## RbN3 (I4/mcm), on the lattice of CsN3
GGA-PBEsol results
theoretical Eg^dir: 4.021 eV

## Zn2NiSr (R3m), lattice fixed to that of SrNiCu2
GGA-PBEsol results
lowest zone-centre optic mode frequency (negative when imaginary): 84.42 1/cm

## Zr5VAu2 (P-4m2)
GGA-PBEsol results
remark: not the ground state
enthalpy of mixing ΔH_mix from the Pm-3n end members V3Au and Zr3Au: 42.36 meV/atom
Voigt-Reuss-Hill Poisson ratio ν_VRH: 0.294
longitudinal wave speed cL in a polycrystal: 4.783 km s⁻¹
aggregate shear-wave velocity VS: 2.583 km s⁻¹
θD^el: 320.6 K

## IrPTe (P213)
SOGGA11 results
lowest zone-centre optic mode frequency (negative when imaginary): 108.1 1/cm
one-third of the trace of the high-frequency dielectric tensor: 18.03
n_avg (long-wavelength limit, mean over directions): 4.246
birefringence Δn (ne − no): 0.000

## Ba2HfZrO6 (Fm-3m), at 10 GPa
DD-r2SCANH results
theoretical E_gap: 5.81 eV

## SiGe4C (P3m1), P = 3 GPa
r²SCAN results
lowest zone-centre optic mode frequency (negative when imaginary): 67.40 1/cm

## sphalerite (zinc monosulfide), uniaxial strain ∥ [001]: -2%
vdW-DF3-opt1 results
V/N: 19.2 Å³/atom
measured: unstrained ZnS (F-43m): volume 19.78 Å³/atom (diffraction)

## Al2NiMo (Fm-3m), under biaxial strain of +1% in the (001) plane
r²SCAN results
remark: doubtful
total energy per atom referenced to zero strain: 1.785 meV/atom

## zincblende indium monophosphide, under +2.4% shear between [110] and [001]
rMS-RPBEl results
total energy per atom referenced to zero strain: 2.077 meV/atom
tangential stress: 1.050 GPa

## Ge7Si9 (P3m1)
r²SCAN results
lattice parameter a: 3.897 angstrom
c: 25.75 angstrom
crystal density: 3.732 g/cm^3
nearest-neighbor distance averaged over all atoms: 2.380 angstrom

## Sr2SnO4 (Cmce), -2% biaxial strain in the (100) plane
HSE results
lattice parameter a: 5.809 angstrom
cell length b: 12.22 angstrom
c: 5.699 angstrom
crystal density: 5.875 g/cm^3
nearest-neighbor distance averaged over all atoms: 2.122 angstrom
shortest O nearest-neighbour distance: 2.025 angstrom

## GaCdSbTe (R3m), under biaxial strain of +0.75% in the (0001) plane
SevenNet-0 (machine-learned potential) results
lowest zone-centre optic mode frequency (negative when imaginary): 36.46 1/cm